DFT results

GGA-PBEsol gives RbScGeBr₆ in P312, #149 an atomic volume of 35.7 Å³ per atom.

vdW-DF-C09 predicts that MgSc₂SiO₆ in R3, #146 has an electron effective mass m* of 2.19 m0.

r2SCAN+D3(BJ) gives Ti₂WMoS₂Se₆ in Pmm2, #25 (-2% biaxial strain in the (010) plane) a density of states within about 0.4 eV of the Fermi energy of 0.472 states/eV per atom, an energy difference ΔE with respect to the unstrained lattice of 10.97 meV per atom and a half-trace of the in-plane stress tensor (compression negative) of -4.451 GPa.

DD-RSH-CAM gives MgZn₇S₆O₂ in P3m1, #156 a theoretical bandgap of 3.47 eV.

HSE gives the Pt-Ga-Ag-Zn compound PtGaAgZn in P4mm, #99 an atomic volume of 16.3 Å³ per atom.

evGW@r2SCAN predicts that BaSr₃Mg₂As₄ (barium strontium magnesium arsenide) in Cm, #8 has a theoretical bandgap of 1.80 eV.

SevenNet-l3i5 (machine-learned potential) predicts that Y₂ScInN₄ (yttrium scandium indium nitride) in Cmmm, #65 (remark: without LO-TO splitting) has a top zone-centre optical mode of 575 cm⁻¹.

GGA-PBEsol gives GaAl₂P₂As in Imm2, #44 a formation enthalpy of -0.47 eV/atom.

mBEEF gives Na₂Li₂PtO₄ (sodium lithium platinum oxide) in C2/m, #12 (remark: doubtful: the cell isn't fully relaxed) an atomic volume of 11.0 Å³ per atom.

HSEsol predicts that KLiCu₂Br₄ (potassium lithium copper bromide) in I222, #23 has a theoretical min. direct gap of 4.374 eV.

r2SCAN+D3(BJ) predicts that MgCd₄Hg₃S₈ (magnesium cadmium mercury sulfide) in P3m1, #156 has an atomic volume of 24.9 Å³ per atom.

HSE gives SrCaNCl in P-3m1 a theoretical min. direct gap of 3.146 eV.

HSE gives GeSi5C2 in Amm2 (at 1.5 GPa) a theoretical bandgap of 0.00 eV.

r2SCAN+D3(BJ)-ATM predicts that LaGaOTe₂ in Pca2₁, #29 has an electron effective mass m* of 0.65 m0.

r2SCAN+D3(BJ) predicts that Zr₂SSe₂Te in Pm, #6 (+2.4% uniaxial strain along [001], other dimensions held) has an energy difference ΔE with respect to the unstrained lattice of 4.967 meV per atom and a uniaxial tensile stress (negative in compression) of 2.461 GPa.

Measurements on unstrained Cu3Sn (Cmcm) find a resistivity of 8.93 μΩ cm (polycrystal, 295 K, van der Pauw). r²SCAN gives the Cu-Sn compound Cu₃Sn in I4/mmm, #139 (on the lattice of Cu3Ge) a room-temperature resistivity of 3.3 uOhm cm.

Experiment gives TiO2 (I41/amd) a highest zone-centre phonon of 639 cm⁻¹ (anatase, powder, Raman). r2SCAN+D3(BJ) predicts that anatase TiO₂ (remark: without LO-TO splitting) has a top zone-centre optical mode of 637 cm⁻¹.

OFR2 predicts that the Ca-Mg-Al compound CaMgAl in Imma, #74 has a formation enthalpy of -0.21 eV/atom.

DFT-LDA predicts that Pd4Au in C2/m has an atomic volume of 14.7 Å³ per atom.

DFT-LDA predicts that NiAl4Sn in P4/mmm has an atomic volume of 17.8 Å³ per atom.

HSE12 gives CrB-type YSi an atomic volume of 21.5 Å³ per atom.

r2SCAN+SOC gives Ir in Cmcm, #63 a density of states within about 0.4 eV of the Fermi energy of 1.159 states/eV per atom.

r²SCAN predicts that Pt₂NiPdSi₂ (platinum nickel palladium silicide) in P4̄m2, #115 has a density ρ of 12.46 g/cm^3, a mean nearest-neighbour distance of 2.349 Å, an average nearest-neighbor distance around Ni (CN = 12) of 2.628 Å and an average nearest-neighbor distance around Pd (CN = 12) of 2.628 Å.

WC predicts that the Al-Y-Ga-Sn compound AlYGaSn in Pmmm, #47 has a theoretical bandgap of 0.00 eV.